formula	space group	case	functional	average volume per atom [Å³ per atom]	measured
Li₂FBr	No. 59	-	PET-MAD-S 1.6 (machine-learned potential)	15	-
InAlO₃	No. 161	under biaxial strain of -2% in the (0001) plane	GGA-PBE	10	-
WTaRh₃Al₇	No. 149	-	PET-OMAD-S (machine-learned potential)	15	-
HfSiSe	P4/nmm	+2% biaxial strain in the (001) plane	GGA-PBE	19	unstrained HfSiSe (P4/nmm): volume = 18.27 Å³/atom (diffraction)
SnSiC₂	No. 115	+0.8% axial strain in the [100] direction	PET-MAD-S 1.6 (machine-learned potential)	13	-
Cu3CSe	Pmmm	+1.5% uniaxial strain along [100]	GGA-PBE	14	-
ZrReSi	No. 189	-	r2SCAN meta-GGA	16	-
B2 CuPd	-	-	WC	13	volume = 13.34 Å³/atom (diffraction)
TaCo₃	No. 166	under biaxial strain of -1.2% in the (0001) plane	GGA-PBEsol	11	unstrained TaCo3 (R-3m): volume = 12.21 Å³/atom (diffraction)
HfTi3O8	Cmmm	+1.5% biaxial strain in the (100) plane	GFN1-xTB (tight binding)	10	-
TaNbAsP	Imm2	+0.75% biaxial strain in the (001) plane	GGA-PBE	17	-
Al₂PBi	No. 160	-	GGA-PBEsol	26	-
beta-Sn₃N₄	No. 176	-1.5% axial strain in the [0001] direction	CHGNet 0.3.0+D3(BJ) (machine-learned potential)	17	-
Ca3Hf3Si2C2	P-4m2	-	r2SCAN meta-GGA	19	-
ZrTiO₄	No. 88	-	PET-MAD-S 1.6+D3(BJ) (machine-learned potential)	11	-
Mn₃Ni₃Ge₂	No. 166	-	GGA-PBEsol	11	-
Si₈CGe₇	No. 38	-	GFN1-xTB (tight binding)	21	-
Te₂P₂O₉	No. 9	-	GGA-PBEsol	13	volume = 13.21 Å³/atom (298 K, diffraction)
CsLaSn₂O₆	No. 121	-	GGA-PBEsol	14	-
TaV₂N₃	No. 187	-	GGA-PBEsol	9	-
rock-salt ScC	Fm-3m	-	PET-MAD-S 1.6 (machine-learned potential)	13	-
ScInN2	R-3m	-	PET-OMat-S+D3(BJ) (machine-learned potential)	12	-
EuIr₂Ga₃	No. 63	-	PBE+U	19	-
V₂WMo	No. 225	-	r2SCAN meta-GGA	14	-